| formula | space group | case | theory | remark | result | expt. |
|---|---|---|---|---|---|---|
| WAl12 | Im-3 | neutral B interstitial, 26-atom cell | DFT (PBEsol) | - | density of states within about 0.4 eV of the Fermi level 0.297 states/eV per atom | - |
| (110) chalcopyrite SnZnP2 surface | I-42d | film thickness 6.0 Å | HSE06@PBE | - | theoretical smallest direct gap 1.021 eV | bulk SnZnP2 (chalcopyrite, I-42d): band gap 1.66 eV (at Γ) |
| GaAs | - | - | DFT (PBEsol) | - | bulk modulus 71 GPa | bulk modulus 75 GPa (cubic) |
| TiSi | Cmmm | - | DFT (PBEsol) | - | density of states within about 0.4 eV of the Fermi level 0.604 states/eV per atom | - |
| CsRb3IrCuC4 | P3m1 | - | DFT (PBEsol) | - | hole mass (harmonic mean over directions) 0.602 m_e; energy of mixing from Rb4IrCuC4 and Cs4IrCuC4 in the P-3m1 structure 5.007 meV/atom | - |
| (100) TiHfO4 surface | C2/m | film thickness 10.3 Å | DFT (PBEsol) | doubtful: it includes the strain energy of another functional's geometry | surface energy 1.09 J/m² | - |
| (110) ScKRb2H6 surface | Fm-3m | film thickness 13.0 Å | DFT (PBE) | - | electron affinity 1.91 eV | - |
| Ga2SeS | - | sheet | RPBE | doubtful | electron affinity 3.76 eV | - |
| (110) GaP surface | - | film thickness 11.7 Å | HSE06@PBE | - | ionization potential 5.76 eV | ionisation energy 6.01 eV ((110) face) |
| Ga3N2P | P3m1 | germanium-on-gallium substitution (site 3 of 6), substituted fraction x = 1/18 | DFT (PBEsol) | - | substitution energy 1.03 eV | - |
| (010) Ir2TiWO8 surface | Immm | film thickness 9.7 Å | r2SCAN meta-GGA | - | work function 5.64 eV | - |
| AlGa2In2As5 | Cm | neutral aluminum-on-gallium antisite defect (site 2 of 2), 30-site supercell, all Δμ = 0 relative to the elemental phases | DFT-LDA | - | defect formation energy -0.31 eV | - |
| (100) MnVSi4 surface | C2/m | film thickness 11.3 Å | DFT (PBEsol) | doubtful | mean distance to the nearest neighbour 2.421 Å; distance between the film's outermost nuclei 10.19 Å; shortest distance between two atoms 2.323 Å | - |
| (0001) beta-Si3N4 surface | - | film thickness 4.4 Å | DFT-LDA | doubtful: it includes the strain energy of another functional's geometry | surface energy 3.24 J/m² | Si3N4 (phase not stated): mean surface energy 1.8 J/m² (powder, clean, not oxidised) |
| (010) NiFeB2 surface | Pmn21 | film thickness 10.4 Å | PET-OMat-S (machine-learned potential) | - | surface energy 2.10 J/m² | - |
| (100) alpha-PtTi surface | - | film thickness 11.6 Å | WC | doubtful: it includes the strain energy of another functional's geometry | surface energy 2.08 J/m² | - |
| ZrSe2 | P21/c | (100) surface, 12.8 Å film | HSE06 hybrid DFT | - | theoretical smallest direct gap 0.964 eV | bulk ZrSe2 (P-3m1): smallest direct gap 1.61 eV |
| (110) SnSiGe2 surface | I-42d | 8.4 Å film with H-terminated surfaces | DFT-LDA | - | electron affinity 3.20 eV | - |
| (111) Mo surface | - | film thickness 4.5 Å | BLYP | doubtful: it includes the strain energy of another functional's geometry | surface energy 2.40 J/m² | Mo (Im-3m): mean surface energy 2.6 J/m² |
| W | - | - | DFT (PBE) | - | lattice constant a 3.183 Å; density 18.93 g/cm³; mean distance to the nearest neighbour 2.757 Å; mean distance from W to its 8 nearest neighbours 2.757 Å | a = 3.165 Å (bcc, 298 K), density 19.3 g/cm³ (bulk) |
| Sb4STe5 | P1 | bromine-on-tellurium substitution (site 3 of 5), substituted fraction x = 1/15 | optB88-vdW | doubtful: it includes the strain energy of another functional's geometry | substitution energy -0.49 eV | - |
| (010) Lu2RbCsSe4 surface | C2/m | film thickness 10.4 Å | PET-OMat-S (machine-learned potential) | - | surface energy 0.43 J/m² | - |
| MoTaTi2Se8 | Pmm2 | - | DFT (PBE) | - | density of states within about 0.4 eV of the Fermi level 0.476 states/eV per atom | - |
| (11-20) NaGeN surface | P63mc | film thickness 4.7 Å | PBE+D3 | - | ionization potential 3.06 eV | - |